Simulation summary

compound & symmetry & system & theory & result & measured \\
\hline
monoclinic Nb6C5 & C2/m & -1.2% uniaxial strain along [100] & PBE & unit cell dimension a 5.429 Å; b-axis lattice constant 9.517 Å; cell parameter along the c axis 5.492 Å; density ρ 7.666 g cm⁻³; average nearest-neighbor distance 2.147 Å; minimum distance from C to its nearest neighbors 2.110 Å & Nb6C5 (C2/m): a = 5.447, b = 9.435, c = 5.447 Å (diffraction, on the paper's own axes) \\
ordered Ta$_{0.5}$Nb$_{0.5}$Co$_2$ & F$\bar{4}$3m, cubic & ferromagnetic & PBEsol & unit cell dimension a 6.636 Å; density ρ 11.58 g cm⁻³; average nearest-neighbor distance 2.478 Å & - \\
PtZrS$_4$ & C2/m, monoclinic & - & rVV10 & unit cell dimension a 12.82 Å; b-axis lattice constant 3.654 Å; cell parameter along the c axis 6.033 Å; density ρ 5.356 g cm⁻³; average nearest-neighbor distance 2.487 Å; β (conventional cell) 114.6 degrees & - \\
BiMn$_2$CuSe$_4$ & Cm, monoclinic & uniaxially strained by +2% along [010] & PBEsol & unit cell dimension a 13.91 Å; b-axis lattice constant 4.202 Å; cell parameter along the c axis 6.601 Å; density ρ 6.029 g cm⁻³; average nearest-neighbor distance 2.463 Å; minimum distance from Cu to its nearest neighbors 2.402 Å & - \\
Hf$_3$SiO$_8$ & Immm, orthorhombic & (100) plane strained biaxially by -1.5% & r2SCAN & unit cell dimension a 6.232 Å; b-axis lattice constant 6.465 Å; cell parameter along the c axis 6.527 Å; density ρ 8.733 g cm⁻³; average nearest-neighbor distance 1.894 Å; minimum distance from Si to its nearest neighbors 1.800 Å & - \\
Sn$_4$ZnCdO$_{10}$ & Amm2, orthorhombic & (010) plane strained biaxially by +1% & r2SCAN & unit cell dimension a 10.65 Å; b-axis lattice constant 3.900 Å; cell parameter along the c axis 10.64 Å; density ρ 6.110 g cm⁻³; average nearest-neighbor distance 2.035 Å; minimum distance from Cd to its nearest neighbors 2.159 Å & - \\
FePt$_3$ & P4/mmm, tetragonal & (001) plane strained biaxially by +3.6% & PBE & unit cell dimension a 4.059 Å; cell parameter along the c axis 3.703 Å; density ρ 17.45 g cm⁻³; average nearest-neighbor distance 2.747 Å; minimum distance from Pt to its nearest neighbors 2.747 Å; longest Pt bond length in the first coordination shell 2.870 Å & unstrained FePt3 (isoferroplatinum, Pm-3m): density = 18.41 g/cm³ (calculated from X-ray cell) \\
SnGe2SiO8 & Immm & - & PBEsol & unit cell dimension a 5.850 Å; b-axis lattice constant 6.257 Å; cell parameter along the c axis 6.387 Å; density ρ 5.967 g cm⁻³; average nearest-neighbor distance 1.851 Å & - \\
In3GaO6 & R3 & - & PBE & unit cell dimension a 5.455 Å; cell parameter along the c axis 14.45 Å; density ρ 6.826 g cm⁻³; average nearest-neighbor distance 2.077 Å & - \\
Zn$_2$CdSeTe$_2$ & Cm, monoclinic & (010) plane strained biaxially by +2.4% & r2SCAN & unit cell dimension a 14.68 Å; b-axis lattice constant 4.230 Å; cell parameter along the c axis 6.259 Å; density ρ 5.439 g cm⁻³; average nearest-neighbor distance 2.593 Å; minimum distance from Se to its nearest neighbors 2.494 Å & - \\
Al$_5$InAg$_3$Fe & P3m1, trigonal & - & PBE & unit cell dimension a 4.349 Å; cell parameter along the c axis 10.80 Å & - \\
Zn$_2$SrPAs & P3m1, trigonal & - & PBEsol & unit cell dimension a 4.119 Å; cell parameter along the c axis 7.113 Å; density ρ 5.152 g cm⁻³; average nearest-neighbor distance 2.592 Å & - \\
SrCaHfZrO6 & F-43m & at 3 GPa & r2SCAN & unit cell dimension a 8.175 Å; density ρ 5.998 g cm⁻³; average nearest-neighbor distance 2.207 Å; minimum distance from Hf to its nearest neighbors 2.033 Å; longest Hf bond length in the first coordination shell 2.033 Å; relative volume variation -1.647 % & - \\
FeMo$_3$N$_4$ & P2/m, monoclinic & uniaxially strained by +1.5% along [010] & PBE & unit cell dimension a 4.919 Å; b-axis lattice constant 2.887 Å; cell parameter along the c axis 5.571 Å; density ρ 8.390 g cm⁻³; average nearest-neighbor distance 2.129 Å; minimum distance from N to its nearest neighbors 2.117 Å & - \\
LaKSiS$_4$ & P2$_1$/m, monoclinic & (001) plane strained biaxially by +2.4% & r2SCAN & unit cell dimension a 6.770 Å; b-axis lattice constant 6.776 Å; cell parameter along the c axis 8.593 Å; density ρ 2.948 g cm⁻³; average nearest-neighbor distance 2.396 Å; minimum distance from Si to its nearest neighbors 2.105 Å & unstrained LaKSiS4 (monoclinic): density = 3.127 g/cm³ (single crystal, from X-ray cell) \\
TaBiCa$_2$O$_6$ & I4/m, tetragonal & at 4 gigapascals & LDA & unit cell dimension a 5.638 Å; cell parameter along the c axis 8.299 Å; density ρ 7.128 g cm⁻³; average nearest-neighbor distance 2.076 Å; minimum distance from O to its nearest neighbors 1.941 Å; longest O bond length in the first coordination shell 1.963 Å & - \\